Computed values

chromium dihydride (space group No. 139); PBEsol; N(E) within ~0.4 eV of EF 0.493 states/eV per atom; maximum spin magnetic moment on a single atom 0.980 μ_B
C₄Mo₃Si₂Ta₃ (space group No. 164); revPBE; N(E) within ~0.4 eV of EF 0.538 states/eV per atom
AgCoCu (space group No. 156); PBE; N(E) within ~0.4 eV of EF 0.806 states/eV per atom; maximum spin magnetic moment on a single atom 1.644 μ_B
GeSiW (space group No. 6), +2% (001) biaxial strain, out-of-plane dimension fixed; PBE; N(E) within ~0.4 eV of EF 0.232 states/eV per atom; strain energy per atom 16.94 meV per atom; average in-plane stress (tensile positive) 8.991 GPa
Al₂CNZr₄ (space group No. 164); BLYP; N(E) within ~0.4 eV of EF 0.380 states/eV per atom
PtMo3Se5Te3 (space group P3m1); rev-vdW-DF2; N(E) within ~0.4 eV of EF 0.236 states/eV per atom
Co₁₇Th₂ (space group No. 166), [112̄0] axis strained uniaxially by -3%; PBEsol; N(E) within ~0.4 eV of EF 1.226 states/eV per atom; degree of spin polarisation around EF -57.80 %; maximum spin magnetic moment on a single atom 1.607 μ_B; strain energy per atom 7.552 meV per atom; uniaxial stress σ (positive in tension) -6.236 GPa
GeIr₂Ni₆Si₃ (space group No. 6); PBEsol (remark: doubtful: the average over energy may be far from the value at the Fermi level itself, and can even change the other way); N(E) within ~0.4 eV of EF 0.437 states/eV per atom
CuGa₈Lu₂ (space group No. 123); PBEsol; N(E) within ~0.4 eV of EF 0.358 states/eV per atom
Co₉NbTiV (space group No. 99); PBE; N(E) within ~0.4 eV of EF 1.167 states/eV per atom
cubic AgIn₅S₈, +2% (001) biaxial strain, out-of-plane dimension fixed; PBEsol (remark: doubtful); N(E) within ~0.4 eV of EF 0.044 states/eV per atom
hexagonal Mg₂Ni, +2.4% isotropic strain within the (101̄0) plane; r2SCAN; N(E) within ~0.4 eV of EF 0.511 states/eV per atom
HfO₈TiV₂ (space group No. 35); PBEsol; N(E) within ~0.4 eV of EF 0.369 states/eV per atom; degree of spin polarisation around EF 89.68 %; maximum spin magnetic moment on a single atom 1.009 μ_B
CoMnSc₁₂Te₄ (space group No. 189), +0.75% isotropic strain within the (0001) plane; PBEsol; N(E) within ~0.4 eV of EF 1.025 states/eV per atom; strain energy per atom 1.092 meV per atom; average in-plane stress (tensile positive) 1.117 GPa
B6N5Sb (space group Cm); r2SCAN+D3(BJ); N(E) within ~0.4 eV of EF 0.072 states/eV per atom
spinel nickel indium sulfide, [111] axis strained uniaxially by -2.25%; r2SCAN; N(E) within ~0.4 eV of EF 0.385 states/eV per atom; degree of spin polarisation around EF -71.47 %; maximum spin magnetic moment on a single atom 1.232 μ_B
Fe3CoB4 (space group Imm2); PBE; N(E) within ~0.4 eV of EF 0.617 states/eV per atom; degree of spin polarisation around EF -45.98 %; maximum spin magnetic moment on a single atom 1.516 μ_B
Bi₂Se (space group No. 164); r2SCAN (remark: doubtful); N(E) within ~0.4 eV of EF 0.440 states/eV per atom
trimolybdenum phosphide (space group No. 121), [001] axis strained uniaxially by -1.5%; PBE; N(E) within ~0.4 eV of EF 0.666 states/eV per atom
Li13Al5 (space group P-3m1); r2SCAN+SOC; N(E) within ~0.4 eV of EF 0.343 states/eV per atom
Sb₁₀Te₃ (space group No. 166); PBEsol; N(E) within ~0.4 eV of EF 0.204 states/eV per atom
Ru2SnSi (space group P-6m2); PBEsol; N(E) within ~0.4 eV of EF 1.116 states/eV per atom
CoCuSb6 (space group Pmn21), +4.5% uniaxial strain along [010], other dimensions held; PBE+D3(BJ); N(E) within ~0.4 eV of EF 0.527 states/eV per atom; strain energy per atom 12.48 meV per atom; uniaxial stress σ (positive in tension) 3.730 GPa
AgMn₃N (space group No. 115), -1.5% isotropic strain within the (001) plane; PBE; N(E) within ~0.4 eV of EF 0.820 states/eV per atom; maximum spin magnetic moment on a single atom 3.093 μ_B; strain energy per atom 4.539 meV per atom; average in-plane stress (tensile positive) -3.649 GPa [observed: unstrained AgMn3N (Pm-3m): ordered moment 3.1 μB (powder, for Mn, 4.2 K, neutron diffraction)]